crystal & symmetry & system & method & remark & largest spin moment on one atom [μB] & measured \\
\hline
W$_2$FeLiO$_8$ & C2/c, monoclinic & - & vdW-DF2 & not the ground state & 3.938 & ordered moment 4.2 μB (monoclinic wolframite-type double tungstate, for Fe, 5 K, neutron powder diffraction) \\
Li$_{4}$MoO$_{5}$ & P$\bar{1}$ & Br atom occupying an O lattice site (site 2 of 5), 1 in 20 & BEEF-vdW & doubtful: differences from other cells or methods may come from unequal k-meshes, smearings or other settings & 0.765 & - \\
VGeO$_{4}$ (110) & I4$_{1}$md & 8.9 Å film & GGA-PBEsol & - & 0.985 & - \\
Na$_{2}$AuCoO$_{4}$ (010) & Amm2 & 3.6 Å film & HISS & not the ground state & 1.771 & - \\
BaMnGa$_{3}$ & P4/mmm & - & r2SCAN meta-GGA & - & 2.632 & - \\
AmO2 & Fm-3m & - & r2SCAN meta-GGA & - & 5.321 & - \\
Cs16SeCl11Br4 & C2/m & - & DFT-LDA & - & 0.840 & - \\
Sr$_{2}$OBr$_{2}$ & Ibam & P atom occupying an O lattice site, 1 in 6 & r2SCAN+D3(BJ) & doubtful: differences from other cells or methods may come from unequal k-meshes, smearings or other settings & 0.634 & - \\